crystal, symmetry, theory, mean atomic volume [Å3/atom], measured
orthorhombic AlPdMg3, "Pmmn, #59", DFT-PBEsol, 19, -
Ir2SbAsTe2, P21, MACE-MPA-0 (machine-learned potential), 22, -
TiRh2Pd, P4/mmm, PET-OMat-S (machine-learned potential), 14, -
monoclinic Y6BS5, "C2/m, #12", DFT-PBEsol, 20, -
trigonal Bi2Ba9AsO3, "P-3m1, #164", DFT-PBEsol, 30, -
B3PAsSb, Cm, DFT-PBEsol, 14, -
tetragonal AlBSb2, "I-42d, #122", DFT-PBEsol, 25, -
tetragonal ordered In0.5Al0.5Sb, "P-4m2, #115", DFT-PBEsol, 32, -
TiVAl2, I4/mmm, PET-OMat-S (machine-learned potential), 15, -
orthorhombic Ni2Co4TaTi, "Pmm2, #25", PET-OMat-S (machine-learned potential), 12, -
rhombohedral SnSrO3, "R-3c, #167", MACE-MPA-0+D3(BJ) (machine-learned potential), 13, SnSrO3 (Pnma): volume 13.07 Å³/atom (diffraction)
monoclinic ordered Sn0.5Si2.5N4, "Pm, #6", PBEsol+D3(BJ), 11, -
orthorhombic CdCuCsSe2, "Cmme, #67", vdW-DF2, 34, -
orthorhombic MgBa2As2, "Cmc2_1, #36", DFT-r2SCAN, 33, -
tetragonal La4PSe3, "I4/mmm, #139", HSE12s, 28, -
monoclinic Bi2Ru6Ti4SbAs, "Cm, #8", DFT-HSE06, 17, -